Calculated properties

Formula  Symmetry  System  Functional  Remark  Result  lab value
stannite Cu₂HgGeS₄  -  under uniaxial strain of +2% in the [100] direction  HSE  -  V/N 20 A^3/atom  unstrained Cu2HgGeS4 (I-42m): volume 19.84 Å³/atom (diffraction)
tetragonal Fe-Ni-Al compound Fe₄NiAl₅  #123  -  rMS-RPBEl  -  electronic DOS in a window of about ±0.2 eV centered on the Fermi energy 0.844 states/eV per atom; degree of spin polarisation around E_F -63.54 %; largest local spin magnetic moment μ_spin 0.723 μ_B  -
tetragonal cadmium chromium nickel oxide Cd₅CrNi₂O₈  #123  -  GGA-PBEsol  -  formation energy -0.9 eV atom⁻¹  -
K2TiN2  P-3m1  -1.2% biaxial strain in the (0001) plane  r²SCAN  -  V/N 18 A^3/atom  -
trigonal C₆H₁₀O₃  #145  -  HSE06+D3(BJ)  -  theoretical lowest direct bandgap 6.387 eV  -
BaAu2Pb2  P21/m  -  PET-OMat-S (machine-learned potential)  -  formation energy -0.5 eV atom⁻¹  -
ZnGaF5  Immm  -3% uniaxial strain along [100]  PBEsol+D3(BJ)  doubtful  hole effective mass (harmonic mean over directions) 1.775 m_0  -
orthorhombic lead gallium oxide Pb₂Ga₂O₅  #71  -  SevenNet-l3i5 (machine-learned potential)  without LO-TO splitting  highest phonon wavenumber at q = 0 (without LO–TO splitting) 894 cm^-1  -
wurtzite InSb  -  under uniaxial strain of +2.4% in the [0001] direction  GGA-PBEsol  -  strain-induced change in total energy 4.599 meV/atom; longitudinal stress in uniaxial tension (+) or compression (−) 1.774 GPa  -
trigonal hafnium niobium molybdenum carbide Hf₂Nb₃MoC₄  #156  -  rMS-RPBEl  doubtful: the average over energy may be far from the value at the Fermi level itself, and can even change the other way  electronic DOS in a window of about ±0.2 eV centered on the Fermi energy 0.709 states/eV per atom  -
Ti2Rh4Ni2B  I4/mmm  +1% uniaxial strain along [110]  HSE  -  V/N 12 A^3/atom  -
monoclinic VPt₂S₃Se₃  #8  -  HSE  -  largest local spin magnetic moment μ_spin 1.272 μ_B  -